Simulation summary

Within PBEsol, AgTaO3 in C2/m is found to have a hole mass (harmonic mean over directions) of 1.285 m_e.
C11b Cr2Al in I4/mmm (at 6 GPa) was studied in HSE06, where its density of states within about 0.2 eV of the Fermi level equals 0.455 states/eV per atom and its mean Fermi velocity equals 5.031 10⁵ m/s.
Within r2SCAN, Cd2HgZnS4 in Pm (+3% biaxial strain in the (001) plane) is found to have a volume of 25 Å³/atom.
Within HSE06, PtS in P42/m is found to have a calculated band gap of 1.3 eV. In the lab, PtS (P42/mmc) shows an optical gap of 0.8 eV (298 K).
Ag3Ni3Al in R3m was studied in EAM (force field) (remark: without LO-TO splitting), where its highest zone-center phonon frequency equals 288 cm-1.
Within r2SCAN, Mg2Ni2Si3 in C2/m is found to have a shortest distance from Mg to its first shell of neighbours of 2.559 Å and a longest distance from Mg to its first shell of neighbours of 3.066 Å.
ZnS2C2Se6F6 in R-3 (at 4 GPa) was studied in r2SCAN+D3(BJ), where its volume equals 17 Å³/atom.
Within PBEsol, BaCuSeF in P4/nmm is found to have a lattice constant a of 4.168 Å, a lattice constant c of 9.040 Å, a density of 6.319 g/cm³ and a mean distance to the nearest neighbour of 2.552 Å. Measurements on BaCuSeF (P4/nmm) find a = 4.239, c = 9.122 Å.
Within HSE06, Rh2Ni4In7Sn in Pm is found to have a volume of 19 Å³/atom.
Sr4CoVO8 in Pmmn was studied in PBE+U, where its net magnetic moment equals 0.2 μB/atom.
Hf3Nb2Pt in Cmmm was studied in PBEsol, where its volume equals 19 Å³/atom.
V4CrNi3 in P4/mmm was studied in rMS-RPBEl (remark: doubtful: it includes the strain energy of another functional's geometry), where its formation energy equals 0.0 eV/atom.
Within PBEsol, PdCu2Al in P4/mmm is found to have a density of states within about 0.2 eV of the Fermi level of 0.413 states/eV per atom, a mean Fermi velocity of 6.490 10⁵ m/s, a shear modulus (Hill average) of 58.03 GPa, a Young's modulus (Hill average) of 155.8 GPa, an elastic constant C11 of 208.1 GPa and an elastic constant C12 of 161.4 GPa.
Within HSE06+D3(BJ), C6H4Br2O2S in Pc (-1% biaxial strain in the (001) plane) is found to have a mean electron effective mass of 0.97 m_e.
Mg2HfPb in P4/mmm was studied in LDA (VWN), where its density of states within about 0.2 eV of the Fermi level equals 0.470 states/eV per atom and its mean Fermi velocity equals 5.884 10⁵ m/s.
Within WC, HgFeC4N4S4 in I-4 is found to have a calculated band gap of 0.0 eV.
Within PBEsol+D3(BJ), CsICl6 in R-3 (-1.5% biaxial strain in the (0001) plane) is found to have a mean electron effective mass of 1.07 m_e.
Within MACE-MPA-0 (machine-learned potential), AuCoS2 in C2/c is found to have a formation energy of -0.3 eV/atom.
Y2TiMoCSi2 in Cm (Cm order with 100% unlike pairs) was studied in PBEsol, where its density of states within about 0.4 eV of the Fermi level equals 0.629 states/eV per atom.
Ba2PtIrSb2 in P-6m2 was studied in WC, where its volume equals 29 Å³/atom.
Within rVV10, CBrN in P4/nmm (at 1.5 GPa) (remark: without LO-TO splitting) is found to have a highest zone-center phonon frequency of 2193 cm-1. Experiment gives CBrN (Pmmn) at ambient pressure a highest zone-centre phonon of 2190 cm⁻¹ (polycrystal, 78 K, Raman).
Within HSE06, Fe2Co3PtNi2 in Cmmm (remark: doubtful: it includes the strain energy of another functional's geometry) is found to have a formation energy of -0.3 eV/atom.
Within B3LYP, C6H8Cl2N2Ni in P2/c (at 3 GPa) is found to have a calculated band gap of 3.6 eV.
PN2Br5 in P1 was studied in PBEsol+D3, where its mean electron effective mass equals 1.39 m_e.